Nb, (111) slab, about 8 Å thick, with Mo for the outermost Nb | DFT (r2SCAN) | vacuum work function 4.18 eV
CrSi2-type TaGe2, (0001) face, 11.2 Å film | rev-vdW-DF2 | vacuum work function 4.55 eV
Li2AgPd (space group Fm-3m, No. 225), (110) face, 8.4 Å film | DFT (LDA) | vacuum work function 3.88 eV
MnP-type ZrTe (space group Pnma, No. 62), (010) face, 3.7 Å film | DFT (LDA) | vacuum work function 4.18 eV
YGa2 (space group P6/mmm, No. 191), (11-20) face, 12.7 Å film | DFT (r2SCAN) | vacuum work function 4.39 eV
C (space group R-3m, No. 166), two-dimensional (2D) nanosheet, 1 layer | DFT (LDA) | vacuum work function 4.58 eV; vs measured: C (graphene, P63/mmc): work function = 4.34 eV (monolayer, film)
PdAu (space group R-3m, No. 166), (11-20) face, 10.1 Å film | DFT-PBEsol | vacuum work function 5.15 eV
SnSb2Se2Te2 (space group R3m, No. 160), two-dimensional (2D) nanosheet, 2 layers | DFT (LDA) (remark: doubtful) | vacuum work function 4.47 eV
AlCu, (100) slab, about 11 Å thick, with Sn for the outermost Al | DFT (LDA) | vacuum work function 4.36 eV
HfMoFe2Sb2 (space group R3m, No. 160), (11-20) face, 8.4 Å film | DFT-PBE (remark: doubtful) | vacuum work function 4.17 eV
orthorhombic NiGe (space group Pnma), (100) surface, 10.6 Å film | r2SCAN+rVV10 | vacuum work function 4.82 eV
TiPtSeS2Te, sheet | DFT-PBEsol (remark: doubtful) | vacuum work function 4.59 eV
KNi2Se2 (space group I4/mmm, No. 139), (100) face, 5.8 Å film | DFT-PBEsol | vacuum work function 3.80 eV
IrNiCuAl3 (space group P4mm, No. 99), (110) face, 6.3 Å film | BLYP | vacuum work function 4.22 eV
rock-salt ScSe (space group Fm-3m, No. 225), (001) face, 10.8 Å film | DFT-PBEsol | vacuum work function 3.30 eV
TiS (space group P-6m2, No. 187), (11-20) face, 9.7 Å film | DFT-PBEsol | vacuum work function 3.63 eV
CdGeSe3 (space group R3m, No. 160), two-dimensional (2D) nanosheet, 2 layers | DFT (r2SCAN) (remark: doubtful) | vacuum work function 6.60 eV
CoNiGeSi (space group P21/m, No. 11), (010) face, 9.7 Å film | DFT-PBE | vacuum work function 4.36 eV
Pt3TeSSe4 (space group Cm, No. 8), (010) face, 5.7 Å film | DFT-PBEsol | vacuum work function 5.37 eV
LaRhGe3 (space group I4mm, No. 107), (100) face, 6.6 Å film | DFT (r2SCAN) | vacuum work function 3.97 eV
ordered Hf0.5Zr0.5Se2 (space group R-3m, No. 166), (11-20) face, 5.0 Å film | rev-vdW-DF2 (remark: doubtful) | vacuum work function 4.98 eV
ThSb, (001) slab, about 13 Å thick, with Sn for the outermost Sb | DFT-PBEsol | vacuum work function 3.97 eV
Mo (space group Im-3m), (110) surface, 8.9 Å film | DFT (r2SCAN) | vacuum work function 4.65 eV; vs measured: work function = 4.95 eV ((110) face)
ReSSe (space group P-3m1), sheet, 1 layer | PBE+D3(BJ) (remark: doubtful) | vacuum work function 4.29 eV